Simulation summary

Ta2Nb2CrN5(110) slab in I4mm, 4.3 Å thick film; HSE06 (remark: not the ground state; doubtful: this k-mesh is coarse for a metal); vacuum work function 2.71 eV
Pd4In3Al(110) slab in P4/mmm, 4.4 Å thick film; HSE06; vacuum work function 4.51 eV
IrSi(100) slab in P21/c, 12.6 Å thick film; r2SCAN; vacuum work function 5.07 eV; vs experimental value: IrSi (Pnma): work function 5.08 eV (photoemission in UHV)
Na2Nb2Se3S(11-20) slab in P3m1, 3.5 Å thick film; r2SCAN; vacuum work function 3.93 eV
Zr3Se4 in C2/m, (001) surface, 11.8 Å film; PBEsol; vacuum work function 4.76 eV
V7W2Mo2 in C2/m, (100) surface, 16.2 Å film; HSE03; vacuum work function 3.41 eV
Mg2Ga in P-62m, (10-10) surface, 20.1 Å film; r2SCAN; vacuum work function 3.90 eV
filled beta-Mn-type Mo3Pt2N(001) slab, 5.1 Å thick film; PBEsol; vacuum work function 4.70 eV
Ta2WTiC4(100) slab in I-4m2, 4.4 Å thick film; HSE06 (remark: doubtful); vacuum work function 3.22 eV
PdAu2Zn6 in C2/m, (100) surface, 8.3 Å film; BLYP; vacuum work function 3.96 eV
UBi2(100) slab in P4/nmm, 8.8 Å thick film; PBEsol (remark: not the ground state); vacuum work function 4.44 eV
HfTi2C2N(11-20) slab in P3m1, 7.8 Å thick film; PBEsol; vacuum work function 3.63 eV